First-principles data

Measurements on Si3N4 (P63/m) find a volume of 10.40 Å³/atom (295 K, diffraction). willemite-II Si3N4 (space group I-43d, #220) was studied in PBEsol, where its volume per atom equals 9.6 Å3/atom.
ordered Ge0.125Si0.875 (space group R3m, #160) (biaxially strained by -1.5% in the (0001) plane) was studied in PET-OMAD-S (machine-learned potential), where its volume per atom equals 19.9 Å3/atom.